Computed values

According to GGA-PBEsol, In2Ga2Al2AsN5 (C2) has a theoretical energy gap of 0.0 eV.

At the B3LYP level, CdHgSSe (Ima2) (biaxially strained by +2% in the (001) plane) shows a theoretical energy gap of 1.1 eV.

At the HSE level, HfTiCr4 (Pmma) (-3% [100] uniaxial strain) shows a theoretical energy gap of 0.0 eV.

At the AM05 level, NbPt2Al3 (P4/mmm) shows a theoretical energy gap of 0.0 eV.

At the GGA-PBEsol level, Nb5MoCo4 (P4/mmm) (biaxially strained by -1% in the (001) plane) shows a theoretical energy gap of 0.0 eV.

At the HSE level, La2ScAlO6 (I4/m) shows a theoretical energy gap of 5.0 eV.

At the vdW-DF-C09 level, LaAuSbBi (Pmm2) (-1% [001] uniaxial strain) shows a theoretical energy gap of 0.0 eV.

According to HSEsol, β-SnS (Cmcm) has a theoretical energy gap of 0.5 eV. Experiment gives SnS (orthorhombic (GeS-type, Pnma)) a band gap of 1.16 eV (single crystal, 20 K, x-polarised optical absorption).

At the DD-RSH-CAM level, In2TaNbO8 (P2) shows a theoretical energy gap of 5.9 eV.

According to HSE, Ir2Rh4Al3Cd3 (Pmmm) has a theoretical energy gap of 0.0 eV.

According to HSE, Co2Pt4AuCu (P4mm) (+3% (110) biaxial strain, out-of-plane dimension fixed) has a theoretical energy gap of 0.0 eV.

According to CAM-B3LYP, Sn2PtS3Se3 (P3m1) (under 1.5 GPa) (remark: doubtful: the step to a band edge, which was taken from another method's bands, may not hold here) has a theoretical energy gap of 3.3 eV.

According to MS2, Cs2PbHgCl6 (Fm-3m) (-1.2% [111] uniaxial strain) has a theoretical energy gap of 1.5 eV.

At the SG4 level, Zr8Rh2FeNi (P4212) (biaxially strained by -1.5% in the (001) plane) shows a theoretical energy gap of 0.0 eV.

According to HISS, SrCd5 (F-43m) has a theoretical energy gap of 0.0 eV.

At the HSE level, Ag2MnGeSe4 (I-42m) shows a theoretical energy gap of 1.0 eV.

At the mBJ level, SrPb4Se4S (Immm) shows a theoretical energy gap of 1.5 eV.

At the HSE level, Rb2AgAuCl5F (Fmm2) (keeping the Cs2AgAuCl5F lattice) shows a theoretical energy gap of 2.1 eV.

At the r²SCAN level, Ni3Cd (I4/mmm) (NM calculation) shows a theoretical energy gap of 0.0 eV.

According to GW (G0W0 from r2SCAN), Ga4P3As (R3m) has a theoretical energy gap of 2.0 eV. Experimentally, GaP0.75As0.25 (alloy, F-43m) has a band gap of 2.12 eV (300 K, indirect, single-crystal epitaxial film, optical measurement).

According to SCAN+rVV10, TiFeSi (P63/mmc) (keeping the TiFeGe lattice) (remark: doubtful) has a theoretical energy gap of 0.0 eV.

At the v2-sregTM level, Ir8Co (I4/mmm) shows a theoretical energy gap of 0.0 eV.

At the GGA-PBEsol level, Sr4AgCu3 (Pmm2) (+0.5% [100] uniaxial strain) shows a theoretical energy gap of 0.0 eV.

According to vdW-DF-cx, stibnite-type Bi2S3 (-3% [001] uniaxial strain) has a theoretical energy gap of 1.2 eV. Experimentally, unstrained Bi2S3 (Pnma) has a band gap of 1.3 eV (direct).